With HSE06@PBE, we obtain for Ba$_2$BiNbO$_6$ (space group Amm2) a calculated energy gap of 1.60 eV. When Ba2BiNbO6 (double perovskite, R-3) is measured, the band gap is 2.8 eV (film, 300 K, UV-vis-NIR absorption).
With r2SCAN meta-GGA, we obtain for ZrSi$_2$N$_4$ (space group Pm) a mean atomic volume of 12.2 Å^3/atom.
With GGA-PBE, we obtain for MgHfH$_3$ (space group Cmcm) (remark: doubtful: the k-mesh, or the interpolation on it, may be too coarse) an average DOS within approximately ±0.2 eV of the Fermi level of 0.238 states/eV per atom.
With TPSS, we obtain for Ca$_2$Pd$_2$Ge (space group Fdd2) ((100)-plane biaxial strain: +1%) a calculated energy gap of 0.00 eV.
With GGA-PBEsol, we obtain for In$_3$As$_2$Sb (space group P3m1) (+1.5% [11$\bar{2}$0] uniaxial strain, lateral dimensions fixed) a total energy per atom referenced to zero strain of 1.577 meV per atom and a tension-positive uniaxial stress of 1.186 GPa.
Calculations on ordered Hf$_{0.4}$Ti$_{0.6}$N (space group I4/mmm) (+1.2% strain applied along the [001] axis) with GGA-PBE yield a mean atomic volume of 10.6 Å^3/atom.
With GGA-PBE, we obtain for ordered Cd$_{0.2}$Mg$_{0.8}$S$_{0.8}$Te$_{0.2}$ (space group R3m) ((0001)-plane biaxial strain: -1%) a strain along the (0001) plane normal of 0.796 %.
Calculations on ZnCdTe2 (space group P3m1) (-1.5% uniaxial strain along [11-20]) with GGA-PBE yield a hole effective mass (harmonic mean over directions) of 0.217 m0, a total energy per atom referenced to zero strain of 1.144 meV per atom and a tension-positive uniaxial stress of -0.679 GPa.
With PET-OMat-S+D3(BJ) (machine-learned potential), we obtain for ordered MoS$_{1.5}$Te$_{0.5}$ (space group P3m1) a mean atomic volume of 18.9 Å^3/atom.
Calculations on BSb$_3$As$_4$ (space group Amm2) with MACE-MPA-0 (machine-learned potential) (remark: doubtful: it relaxed to a cell whose proportions differ from the given one's by over 8%) yield a formation energy from the elements of 0.21 eV atom⁻¹.
Calculations on SnO2 (space group P3221) with GW (G₀W₀@PBE) yield a calculated direct gap E$_g$,dir of 3.426 eV. When SnO2 (P42/mnm) is measured, the band gap is 3.6 eV (300 K, optical).
Calculations on ZrV$_2$ (space group I4/mmm) with GGA-PBEsol yield an average DOS within approximately ±0.2 eV of the Fermi level of 1.297 states/eV per atom.